SnSiC₂ (No. 115) | B3LYP | calculated E_gap: 2.6 eV
NaCsH₂O₂ (No. 6), neutral Na vacancy (VNa), 48-atom cell | DFT (PBEsol) | total magnetization of the cell: 1 μB | maximum spin magnetic moment on a single atom: 0.201 μB
K2MgNiF6 (P4/mmm) | r2SCAN+rVV10 | calculated E_gap: 2.8 eV
t-SnBaF₄, neutral F vacancy (VF) (next to 4 Ba), 24-atom cell, from the pure elements | SevenNet-0 (machine-learned potential) (remark: doubtful: it includes the strain energy of another functional's geometry) | formation enthalpy: 4.9 eV
(311)-oriented face-centered cubic Rh surface, 4.6 Å film | MEAM (force field) | surface energy γ: 2.9 J/m^2
(112̄0)-oriented Al₂PAs surface (No. 160), 7.9 Å film | DFT-LDA (remark: doubtful: it includes the strain energy of another functional's geometry) | surface energy γ: 1.0 J/m^2
(101̄0)-oriented wurtzite GaN surface (No. 186), 5.5 Å film | revPBE+D3(BJ) | VBM depth below vacuum: 5.5 eV [expt.: GaN (P63mc): ionisation energy 7.5 eV (p-type; sum of electron affinity and band gap)]
In₂PAs (No. 156) | MACE-MPA-0 (machine-learned potential) | mean atomic volume: 28 Å³ per atom
In₃Lu (No. 221) | DFT-LDA | mean atomic volume: 22 Å³ per atom [expt.: volume 23.59 Å³/atom (diffraction)]
AlGaInSb₃ (No. 44), neutral Sb-on-In antisite (SbIn), under +2% of biaxial strain in the (100) plane ({100} on the underlying tetragonal axes), 30-atom cell, from the pure elements | SevenNet-0 (machine-learned potential) | formation enthalpy: 0.7 eV
NiPS₃ (No. 12), neutral P vacancy (VP), 30-atom cell | DFT-LDA (remark: doubtful: the moment doesn't fit the electron count, so bands are partly filled on this k-mesh) | total magnetization of the cell: 2.743 μB | maximum spin magnetic moment on a single atom: 0.564 μB
Fe (No. 227) | DFT (PBE) | unit-cell parameter a: 6.636 Å | volumetric mass density: 7.614 g/cc | mean nearest-neighbour distance: 2.481 Å | min. internuclear distance: 2.346 Å [expt.: Fe (Im-3m): density 7870 kg/m³ (at STP)]
Al₄Sb₂AsP (No. 111) | PET-OMat-S (machine-learned potential) | bulk elastic modulus: 59 GPa
(001)-oriented Sn₄Ni₃ surface (No. 12), 10.0 Å film | r2SCAN meta-GGA | work function Φ: 4.4 eV
CsCNO (No. 62) | DFT (PBEsol) | unit-cell parameter a: 7.789 Å | lattice constant b: 6.436 Å | lattice constant c: 7.487 Å | volumetric mass density: 3.096 g/cc | mean nearest-neighbour distance: 1.678 Å | min. internuclear distance: 1.201 Å
(100)-oriented Ruddlesden–Popper TiLaKO₄ surface, 3.8 Å film | PET-MAD-S 1.6 (machine-learned potential) | surface energy γ: 0.8 J/m^2
CSi3 (P3m1) | DFT (PBEsol) | density of states within about 0.4 eV of the Fermi energy: 0.240 states/eV per atom
SnMg₄GeSi₂O₁₂ (No. 1) | SevenNet-l3i5 (machine-learned potential) | Debye temperature derived from elastic moduli: 467.8 K
Zr₂SrBaO₆ (No. 38) | rigid-ion Morse (force field) (remark: doubtful) | Hill-averaged shear modulus G_H: 96.73 GPa | modulus of elasticity (Hill average): 241.5 GPa | maximum phonon frequency at Γ (simulation cell): 896.0 cm-1 | Poisson's ratio (Voigt–Reuss–Hill average): 0.248 | isotropic aggregate V_P: 7.096 km/s | polycrystalline transverse sound velocity: 4.106 km/s
InSbSe₂Te, two-dimensional crystal | r2SCAN meta-GGA (remark: doubtful) | VBM depth below vacuum: 5.9 eV
MnFe2Co (P4mm), (110) surface, 4.0 Å film | DFT (PBE) | density of states within about 0.2 eV of the Fermi energy: 1.037 states/eV per atom | spin polarization near the Fermi level: -53.68 % | maximum spin magnetic moment on a single atom: 3.617 μB
MgTa2O6 (P42/mnm), (100) surface, 9.5 Å film | DFT-LDA | CBM depth below vacuum: 5.1 eV
(110)-oriented Li₂ClBr surface (No. 123), 21.4 Å film | DFT (PBEsol) | calculated E_gap: 5.3 eV
Ge₃Sn (No. 156), neutral Sn self-interstitial (Snᵢ), 32-atom cell, Ge-rich | r2SCAN meta-GGA (remark: doubtful: it includes the strain energy of another functional's geometry) | formation enthalpy: 1.1 eV
(100)-oriented CoFeAs₂ surface (No. 31), 8.5 Å film | DFT (PBE) (remark: doubtful) | work function Φ: 4.5 eV
(001)-oriented MnLaSi₂ surface (No. 63), 8.0 Å film | DFT (PBEsol) | work function Φ: 3.7 eV
Zn₄MgS₅ (No. 160) | DFT (PBE) (remark: without LO-TO splitting) | highest phonon wavenumber at q = 0 (without LO–TO splitting): 384 cm-1
(100)-oriented SnSiO₄ surface (No. 113), 8.9 Å film | MACE-MPA-0 (machine-learned potential) | surface energy γ: 0.8 J/m^2
PbAgLi₂, slab cut parallel to the (110) plane, about 9 Å thick, with Mg for the outermost Pb | DFT-LDA | calculated E_gap: 0.0 eV
SnSi₁₃ (No. 146), B dopant on a Si site (BSi) (site 4 of 5), 1 in 26 | r2SCAN meta-GGA | unit-cell parameter a: 10.20 Å | lattice constant c: 9.485 Å | average of the 4 shortest interatomic distances from the doping site: 2.122 Å | relative change in volume per atom: -3.059 %
(001)-oriented Al₂NiCo surface (No. 4), 9.1 Å film | vdW-DF2 | density of states within about 0.2 eV of the Fermi energy: 0.609 states/eV per atom
SrBa₅O₆ (No. 12), K dopant on a Ba site (KBa) (site 1 of 3), 1 in 10 | HSE06 hybrid DFT | calculated highest occupied to lowest unoccupied eigenvalue gap: 0.000 eV